* In2Ga2P3As [P1], neutral Ga-on-In antisite (site 1 of 4), 32-atom cell, from the pure elements: DFT (PBEsol) defect formation energy -0.36 eV
* BaCuAs [P213, cubic], (001) face, 13.2 Å thin film: AM05 ionization potential 2.47 eV
* Ga2AlN2P [Imm2, orthorhombic]: DFT (PBEsol) elastic Debye temperature 574.0 K
* zirconium(IV) pyrophosphate (ZrP2O7) [Pnnm, orthorhombic]: r2SCAN+rVV10 volume 15.6 Å³ per atom [experiment: ZrP2O7 (Pbca): volume = 14.01 Å³/atom (diffraction)]
* PdWP2 [P63/mmc, hexagonal]: PET-OMat-S (machine-learned potential) bulk modulus 166 GPa
* Al2WO6 [P-31m, trigonal], (11-20) face, 4.8 Å thin film: HSE06 hybrid DFT electron affinity 3.91 eV
* UAsSb [P4/nmm], La substituting for U, 1 in 8: PBEsol+SOC density of states within about 0.4 eV of the Fermi level 1.355 states/eV per atom, net spin moment of the cell 1.696 μB, largest spin moment on one atom 1.343 μB, largest orbital moment on one atom, in size 2.134 μB
* dilithium peroxide (LiO) [P-6m2, hexagonal], (11-20) face, 4.7 Å thin film: r2SCAN meta-GGA ionization potential 3.96 eV
* Mn2PdN [C2/m, monoclinic], P_N, 1 out of 8: HSE06 hybrid DFT net spin moment of the cell 0.885 μB, largest spin moment on one atom 3.714 μB
* Ba2Mg5Ag5 [Pmmm, orthorhombic]: SevenNet-0 (machine-learned potential) energy of formation -0.24 eV per atom
* LaAlGe2, (001)-oriented film, approximately 7 Å thick, indexed in the unit cell of the ordered structure: vdW-DF-cx work function 3.67 eV
* WMo2VTe8 [P3m1, trigonal], Vac_Te^{0} (site 6 of 8), 36-atom simulation cell, with respect to the elemental phases: HSE06 hybrid DFT (remark: doubtful: it includes the strain energy of another functional's geometry) defect formation energy -0.39 eV
* CaZn [P63/mmc, hexagonal]: AM05 density of states within about 0.4 eV of the Fermi level 0.783 states/eV per atom
* lanthanum vanadium trioxide (LaVO3), (100)-oriented film, approximately 8 Å thick, with S on the outermost O sites: HSE06 hybrid DFT net moment 0.40 μB per atom
* NbSe2Br2 [C2/m, monoclinic]: r2SCAN+D3(BJ) (remark: doubtful) mean electron mass 0.74 electron masses
* Ga3Al2As3Sb2 [Cm, monoclinic], (010) face, 6.2 Å thin film: HSE06 hybrid DFT electron affinity 4.67 eV
* Pd2In3, (100)-oriented film, approximately 11 Å thick, with Tl on the outermost In sites: vdW-DF3-opt1 work function 4.49 eV
* Ru3RhAl4 [I4/mmm, tetragonal], (100) face, 8.4 Å thin film: r2SCAN meta-GGA density of states within about 0.2 eV of the Fermi level 0.667 states/eV per atom
* Hf2NbTe2 [I4/mmm]: optPBE-vdW density of states within about 0.4 eV of the Fermi level 0.524 states/eV per atom
* 2H-tungsten(IV) telluride, Ce_W, 1 out of 8: MN15 (remark: doubtful) computed widest gap near the Fermi level 1.271 eV, computed gap between filled and empty levels 1.271 eV [experiment: WTe2 (Pmn21): band gap = 0.07 eV (nanostructure, 1 layer, micro-focus laser ARPES at 30-40 K)]
* MnRh6Al5 [Cmmm]: MACE-MPA-0 (machine-learned potential) lowest optical phonon at the zone centre (negative if imaginary) 120.0 cm⁻¹
* Ti2AlN MAX phase, Bi_Ti, 1 out of 16: N12 density of states within about 0.4 eV of the Fermi level 0.482 states/eV per atom
* LiBaGaP2 [C2/m, monoclinic], (100) face, 5.4 Å thin film: r2SCAN+D3(BJ)-ATM electron affinity 2.53 eV
* ScAuAg, (110)-oriented film, thickness ≈ 7 Å: HSE06 hybrid DFT computed band gap 0.00 eV